First-principles data

monoclinic NiP2 | r2SCAN | formation energy: -0.42 eV per atom; vs experiment: formation enthalpy -129.3 kJ/mol (298 K, relative to white phosphorus)
KZn4B3O9 (P2/c) | r2SCAN | formation energy: -2.13 eV per atom
Pt2Gd (Fd-3m) | r2SCAN | formation energy: -1.14 eV per atom; vs experiment: formation enthalpy -299.9 kJ/mol (powder, direct synthesis calorimetry)
Heusler GaTiNi2 | optB86b-vdW | formation energy: -0.56 eV per atom; vs experiment: formation enthalpy -170 kJ/mol (298 K, direct reaction calorimetry)
Ba3MgTa2O9 (P-3m1) | r2SCAN | formation energy: -3.28 eV per atom
B2 IrSc | HSE06 | formation energy: -1.20 eV per atom; vs experiment: formation enthalpy -180 kJ/mol, or -0.93 eV per atom (give or take 0.031, by direct synthesis calorimetry)
full-Heusler MnRu2Si | optB86b-vdW | formation energy: -0.44 eV per atom
BaHgS2 (Pmc21) | vdW-DF3-opt2 | formation energy: -1.26 eV per atom
zircon-type YbPO4 | PBE0 | formation energy: -3.02 eV per atom; vs experiment: formation enthalpy -1937 kJ/mol (powder, 298 K, oxide-melt drop solution calorimetry)
Ba2ZrS4 (I4/mmm) | LAK | formation energy: -2.22 eV per atom
CdNa2Ge2S6 (Cc) | vdW-DF-cx | formation energy: -0.71 eV per atom
2H-MoSe2 (P63/mmc) | r2SCAN0 | formation energy: -0.79 eV per atom; vs experiment: formation enthalpy -0.8098 eV/atom (298 K, fluorine combustion calorimetry)
KSi2P3 (C2/c) | MS2 | formation energy: -0.41 eV per atom
hexagonal ReB2 | r2SCANh | formation energy: -0.48 eV per atom
IrSb3 (Im-3) | revPBE+D3 | formation energy: -0.30 eV per atom; vs experiment: formation enthalpy -182 kJ/mol, or -0.4716 eV/atom (powder, high-temperature direct synthesis calorimetry)
TaPt3 (P21/m) | PBEsol | formation energy: -0.74 eV per atom